Calculations on rhombohedral Ga₅Al₂As₄Sb₃ (R3m) with DFT (r2SCAN) yield a lattice constant a of 4.158 Å, a lattice constant c of 71.37 Å, a density of 4.977 g/cm³ and a mean distance to the nearest neighbour of 2.507 Å.

Experiment gives Ag2CdSnSe4 (orthorhombic, Cmc21) a density of 5.821 g/cm³ (calculated from X-ray lattice parameters). Calculations on tetragonal Ag₂CdSnSe₄ (I4̄2m) with DFT (r2SCAN) yield a lattice constant a of 6.008 Å, a lattice constant c of 12.43 Å, a density of 5.647 g/cm³, a mean distance to the nearest neighbour of 2.598 Å, a shortest distance from Cd to its first shell of neighbours of 2.679 Å and a longest distance from Cd to its first shell of neighbours of 2.679 Å.

In the lab, TaS2 (trigonal) shows a density of 7.16 g/cm³ (powder, x-ray diffraction). With r²SCAN+D3(BJ), we obtain for monoclinic TaS₂ (Cm) a lattice constant a of 5.747 Å, a lattice constant b of 3.318 Å, a lattice constant c of 6.405 Å, a density of 6.984 g/cm³, a mean distance to the nearest neighbour of 2.466 Å and a mean distance from Ta to its 6 nearest neighbours of 2.466 Å.

Experimentally, unstrained BaTiO3 (R3m) has a = 5.655, c = 6.955 Å (diffraction). Experimentally, unstrained BaTiO3 (tetragonal, P4mm) has a density of 6.01 g/cm³ (single crystal). With DFT (r2SCAN), we obtain for rhombohedral BaTiO₃ (R3m) (+2.4% isotropic strain within the (0001) plane) a lattice constant a of 5.816 Å, a lattice constant c of 6.956 Å, a density of 5.700 g/cm³, a mean distance to the nearest neighbour of 2.047 Å, a shortest distance from Ba to its first shell of neighbours of 2.784 Å and a longest distance from Ba to its first shell of neighbours of 2.947 Å.

With DFT (r2SCAN), we obtain for tetragonal Cs₂PbCl₂Br₂ (I4/mmm) a lattice constant a of 5.659 Å, a lattice constant c of 18.16 Å, a density of 4.019 g/cm³ and a mean distance to the nearest neighbour of 3.099 Å.

With hybrid DFT (HSE06), we obtain for tetragonal MgInBr₂Cl (P4/mmm) (under uniaxial strain of +3% in the [110] direction) a lattice constant a of 5.424 Å, a lattice constant c of 4.859 Å, a density of 3.888 g/cm³, a mean distance to the nearest neighbour of 2.785 Å, a shortest distance from Cl to its first shell of neighbours of 2.429 Å and a longest distance from Cl to its first shell of neighbours of 2.429 Å.

In experiments on MoC (phase not stated) at ambient pressure, the density is 9.15 g/cm³ (calculated from X-ray cell). With DFT (r2SCAN), we obtain for orthorhombic MoC (Cmcm) (pressurized to 8 GPa) a lattice constant a of 3.004 Å, a lattice constant b of 9.602 Å, a lattice constant c of 2.972 Å, a density of 8.366 g/cm³, a mean distance to the nearest neighbour of 2.118 Å and a shortest distance from Mo to its first shell of neighbours of 2.118 Å.

In the lab, Cs2Sn2O3 (orthorhombic, Pnma) shows a density of 4.84 g/cm³. Calculations on rhombohedral Cs₂Sn₂O₃ (R3̄m) with DFT (r2SCAN) yield a lattice constant a of 6.245 Å, a lattice constant c of 16.32 Å, a density of 4.982 g/cm³ and a mean distance to the nearest neighbour of 2.388 Å.

With DFT (r2SCAN), we obtain for trigonal Cd₂HgZn₃S₆ (P3m1) a lattice constant a of 3.968 Å, a lattice constant c of 19.75 Å, a density of 5.018 g/cm³, a mean distance to the nearest neighbour of 2.397 Å, a shortest distance from Zn to its first shell of neighbours of 2.316 Å and a longest distance from Zn to its first shell of neighbours of 2.397 Å.

Calculations on IrPtSn4 (P4/mmm) (+1.6% biaxial strain in the (001) plane) with DFT (r2SCAN) yield a lattice constant a of 4.610 Å, a lattice constant c of 6.306 Å, a density of 10.68 g/cm³, a mean distance to the nearest neighbour of 2.783 Å, a shortest distance from Ir to its first shell of neighbours of 2.778 Å and a longest distance from Ir to its first shell of neighbours of 2.778 Å.

With hybrid DFT (HSE06), we obtain for tetragonal ordered Ba₀.₂₅Ca₀.₇₅S (P4/mmm) (pressurized to 2 GPa) a lattice constant a of 4.156 Å, a lattice constant c of 11.62 Å, a density of 3.192 g/cm³, a mean distance to the nearest neighbour of 2.816 Å and a mean distance from the S site to its 6 nearest neighbours of 2.928 Å.

With DFT (r2SCAN), we obtain for hexagonal MnAu₅ (P6̄2m) (pressurized to 9 GPa) a lattice constant a of 4.912 Å, a lattice constant c of 4.686 Å, a density of 17.63 g/cm³, a mean distance to the nearest neighbour of 2.809 Å, a shortest distance from Mn to its first shell of neighbours of 2.836 Å and a longest distance from Mn to its first shell of neighbours of 2.841 Å.